Simulation summary

## GeSi2N4 in #11, under biaxial strain of +1.6% in the (001) plane, other dimensions fixed
HSE06@PBE results
computed minimum vertical band gap: 4.708 eV

## Mo2SSeTe2 in P3m1
LDA results
computed minimum vertical band gap: 1.106 eV

## BeZnSTe in Cm
HSE06@PBE results
computed minimum vertical band gap: 2.665 eV

## Sn5S3Se7 in #8, under +3.6% shear between [010] and [100]
PBE+D3(BJ) results
computed minimum vertical band gap: 0.788 eV

## W4S3Se5 in #6
r2SCANh results
computed minimum vertical band gap: 1.809 eV

## alpha-germanium telluride in #160
PBE results
computed minimum vertical band gap: 0.743 eV

## Zr2N2S in P-3m1
HSE06@PBE results
computed minimum vertical band gap: 2.787 eV

## CdSn2GeO4 in #8
HSE06@PBE results
computed minimum vertical band gap: 2.174 eV

## Ga2AlBN4 in #6
HSE06@PBE results
computed minimum vertical band gap: 3.823 eV

## CaTiO3 in R-3
HSE06 results
computed minimum vertical band gap: 5.427 eV
observed: CaTiO3 (orthorhombic perovskite, Pnma): smallest direct gap = 3.5 eV (Gamma-Gamma, approximate)

## Mo4S3Se3Te2 in Pm, -3% biaxial strain in the (001) plane
vdW-DF-cx results
computed minimum vertical band gap: 0.946 eV

## InGaAlP3 in #44, +2% isotropic strain within the (001) plane
PBE0@PBE results
computed minimum vertical band gap: 2.598 eV

## In2GaAlN4 in #156, [0001] axis strained uniaxially by -2.4%
PBE0@PBE results
computed minimum vertical band gap: 2.269 eV

## wurtzite gallium arsenide
GW (G0W0@PBEsol) results
computed minimum vertical band gap: 1.153 eV
observed: GaAs (cubic, F-43m): band gap = 1.42 eV (direct)

## CdZn3Se2Te2 in #6
HSE06 results
computed minimum vertical band gap: 1.568 eV

## BiSb5S9, sheet
PBE results
computed minimum vertical band gap: 0.837 eV

## Na2CuClBr2 in P3m1, on the lattice of Ag2CuClBr2
HSE06 results
computed minimum vertical band gap: 3.355 eV

## PbSnCl4, 2D sheet, uniaxial Δa/a0 = +2%, with a the shortest lattice vector
PW91 results
computed minimum vertical band gap: 2.946 eV

## Li2WO4 in Fd-3m, +2.4% biaxial strain in the (001) plane
HSE06@PBE results
computed minimum vertical band gap: 6.477 eV

## orthorhombic barium chloride
GW (G0W0@PBE) results
computed minimum vertical band gap: 7.312 eV

## GeS, sheet
HSE06@PBE results
computed minimum vertical band gap: 2.602 eV

## MgZn3O4 in #8
HSE06 results
computed minimum vertical band gap: 2.963 eV
observed: MgZn3O4 (alloy, P63mc): band gap = 3.83 eV (film, optical absorption)

## GeSiO4 in C2, at 6 GPa
PBE0@PBE results
computed minimum vertical band gap: 7.134 eV

## Ba2HfZrO6 in #123, +4.5% uniaxial deformation along [100], cell otherwise fixed
HSE06@PBE results
computed minimum vertical band gap: 4.942 eV